Benchmark for Ni8Bi8SI (P4)

Volume: calculated: r2SCAN+rVV10 22.23 Å³/atom; r²SCAN 23 Å³/atom; GGA-PBE 23.4 Å³/atom | lab: 22.27 Å³/atom (293 K, diffraction)